First-principles data

formula; symmetry; case; functional; remark; result; lab value
Na2PbCdCl6; R3; Mg substituting for Na (site 1 of 2), 1 in 8; PBEsol; doubtful; substitution energy 1.1 eV; -
Ag₃Al₄; R3, rhombohedral; point defect Al_Ag⁰, supercell of 28 atoms; HSE06; -; density of states within about 0.4 eV of the Fermi level 0.292 states/eV per atom; -
NiSbAs; Pmn21; -; PBEsol; -; calculated band gap 0.0 eV; -
Cu4GaGe; Imma; -; HSE06; -; formation energy 0.0 eV/atom; -
Ta₂WMo₂S₁₀; Cm, monoclinic; 2D sheet, 2-layer; r2SCAN; -; density of states within about 0.2 eV of the Fermi level 0.321 states/eV per atom; -
Sr₃Ga₂P₄; C2/c, monoclinic; point defect Hg_Ga, 1 out of 8; PBEsol; -; substitution energy 1.5 eV; -
Ba2IrGaN; P4/mmm; -; LDA; -; density of states within about 0.4 eV of the Fermi level 0.586 states/eV per atom; -
HfZr₃Sb₂As₂; P3m1, trigonal; point defect Bi_As (next to 6 Zr), 1 out of 8; OFR2; -; density of states within about 0.4 eV of the Fermi level 0.363 states/eV per atom; -
Cs₃KAu₂P₂; Pm, monoclinic; point defect V_Au⁰, supercell of 32 atoms; HSE06; -; "calculated widest gap near the Fermi level 0.959 eV; calculated gap between filled and empty levels 0.151 eV; net spin moment of the cell 1 μB; largest spin moment on one atom 0.354 μB"; -
UAu₂Sn; R3̄m, rhombohedral; point defect Bi_Sn, 1 out of 8; TASK; -; "density of states within about 0.4 eV of the Fermi level 0.742 states/eV per atom; net spin moment of the cell 0.000 μB; largest spin moment on one atom 2.616 μB"; -
YNiB₄; I4/mmm, tetragonal; point defect Al_B (3-fold site), 1 out of 16; HSE06; doubtful: it includes the strain energy of another functional's geometry; substitution energy 2.6 eV; -
(112̄0) Co₂AgCu surface; R3m, rhombohedral; 6.5 Å thick layer; HSE06; -; magnetic moment 1.0 μB/atom; -
Ta₅NbC₃; P3m1, trigonal; point defect Mo_Ta (site 4 of 5), 1 out of 20; r2SCAN; -; substitution energy 0.9 eV; -
Ti₈TaWCo₆; I4/mmm, tetragonal; -; MACE-MPA-0 (machine-learned potential); -; bulk modulus 164 GPa; -
NaCaYF6; P3; neutral H interstitial, 27-atom cell; r2SCAN; -; "net spin moment of the cell 1 μB; largest spin moment on one atom 0.270 μB"; -
(112̄0) Co₂NiCu₃ surface; P3m1, trigonal; 7.4 Å thick layer; SCAN+rVV10; -; work function 4.5 eV; -
tetragonal Ba₂CoSi₂O₇; -; point defect Cu_Co, 1 out of 4; r2SCAN; -; "calculated widest gap near the Fermi level 1.873 eV; calculated gap between filled and empty levels 0.126 eV"; -
TiTaMoAl; P4mm, tetragonal; -; rev-vdW-DF2; -; "density of states within about 0.2 eV of the Fermi level 0.514 states/eV per atom; mean Fermi velocity 3.068 10⁵ m/s"; -
(100) Al₅P₃Sb₂ surface; Imm2, orthorhombic; 4.1 Å thick layer; r2SCAN+rVV10; doubtful: it includes the strain energy of another functional's geometry; surface energy 0.7 J/m2; -
(010) LiMgCl₂Br surface; P2₁/m, monoclinic; 11.3 Å thick layer; sX-LDA; -; electron affinity 2.6 eV; -
(110) Y₂PdGa surface; Fm3̄m, cubic; 5.0 Å thick layer; PBEsol; -; work function 3.3 eV; -
LuAg4; I4/m; (100) surface, 9.9 Å film; vdW-DF; -; density of states within about 0.2 eV of the Fermi level 0.483 states/eV per atom; -
Cu₂NiPd₄; C2/m, monoclinic; -; MACE-MPA-0 (machine-learned potential); -; "transverse speed of sound in a polycrystal 2.218 km/s; elastic Debye temperature 308.5 K"; -
Ga₈Se₅S₃; P3m1, trigonal; point defect Ge_Ga (site 2 of 8), 1 out of 24; r2SCAN+rVV10; doubtful: it includes the strain energy of another functional's geometry; substitution energy 2.1 eV; -
BaSr₂Cu; R3m, rhombohedral; point defect Sr_Ba⁰, relative to the pure elements, supercell of 28 atoms; PET-MAD-S 1.6 (machine-learned potential); -; formation energy 0.0 eV; -
Ti₂Co₅Ag₃; P3m1, trigonal; -; MS1; -; "density of states within about 0.4 eV of the Fermi level 0.737 states/eV per atom; spin polarisation near the Fermi level -30.30 %; largest spin moment on one atom 1.981 μB"; -
ScFe4Si2; P42/mnm; neutral Sc vacancy, 28-atom cell; PBEsol; -; "density of states within about 0.4 eV of the Fermi level 0.874 states/eV per atom; spin polarisation near the Fermi level -4.85 %; net spin moment of the cell 15.38 μB; largest spin moment on one atom 1.091 μB"; -
Ni₂Cu₃Al₂In₃; Cm, monoclinic; -; MACE-MPA-0 (machine-learned potential); -; bulk modulus 96 GPa; -
cesium tetrafluoroborate (CsBF₄); Pnma, orthorhombic; (001) surface, 11.5 Å thick layer; HSE06; -; calculated band gap 9.3 eV; -
monazite-type BiPO4; P21/c; Si substituting for P, 12.5% Si; HSE06; doubtful: the cells may be in different spin or electronic states, so their differences needn't come from the stated change; calculated widest gap near the Fermi level 5.173 eV; BiPO4 (P21/c): optical gap 3.8 eV (from a Tauc plot for an indirect gap, at an unstated temperature, by diffuse reflectance, on a powder)
(112̄0) Pb₃CdSnS₅ surface; R3m, rhombohedral; 4.1 Å thick layer; PBEsol; -; calculated band gap 1.8 eV; -
Mg₂HgS₃; Fdd2, orthorhombic; point defect Sb_Hg, 1 out of 4; r2SCAN; -; "net spin moment of the cell 1 μB; largest spin moment on one atom 0.312 μB"; -